DFT results

zinc-blende InN, biaxially strained by -3% in the (110) plane by SevenNet-l3i5 (machine-learned potential) → cell volume per atom 15.7 Å³/atom; vs lab value: unstrained InN (P63mc): volume 15.39 Å³/atom (diffraction)